Computed values

Task: estimate the optB86b-vdW result for Ca3Se4Sn (P4/mmm).
Answer: volume 26.2 Å³/atom

Task: estimate the r2SCAN+rVV10 result for AuBe2Ru (Fm-3m).
Answer: volume 11.2 Å³/atom

Task: estimate the r2SCAN+U result for Ba3FeO9Ta2 (P-3m1).
Answer: volume 13.9 Å³/atom

Experiment gives CsF6Ga3O6Se2 (P63mc) a volume of 14.75 Å³/atom (273 K, diffraction).
Task: estimate the r2SCAN+rVV10 result for CsF6Ga3O6Se2 (P63mc).
Answer: volume 14.4 Å³/atom

When AlMo4S8 (F-43m) is measured, the volume is 17.65 Å³/atom (diffraction).
Q: What does r²SCAN give for AlMo4S8 (F-43m)?
A: The volume is 18.0 Å³/atom.

Measurements on GaS (P63/mmc) find a volume of 21.57 Å³/atom (diffraction).
Q: What does rev-vdW-DF2 give for beta-GaS (P63/mmc)?
A: The volume is 21.8 Å³/atom.

In experiments on Cu3PSe4 (Pmn21), the volume is 20.45 Å³/atom (diffraction).
Q: What does r²SCAN give for enargite-type copper selenophosphate?
A: The volume is 20.4 Å³/atom.

Task: estimate the r2SCAN+rVV10 result for Mg4Nb6O19 (I23).
Answer: volume 11.7 Å³/atom

Q: What does HSE give for Cu2LiSe4Ta (P-42m)?
A: The volume is 25.9 Å³/atom.

Measurements on KAlF4 (P21/m) find a volume of 13.58 Å³/atom (diffraction).
Q: What does r²SCAN give for KAlF4 (potassium aluminium tetrafluoride) (P21/m)?
A: The volume is 13.6 Å³/atom.

Q: What does r²SCAN give for double perovskite Ca2NbO6Sc?
A: The volume is 12.2 Å³/atom.

Q: What does r2SCAN0 give for BaY2O4 (Pnma)?
A: The volume is 15.4 Å³/atom.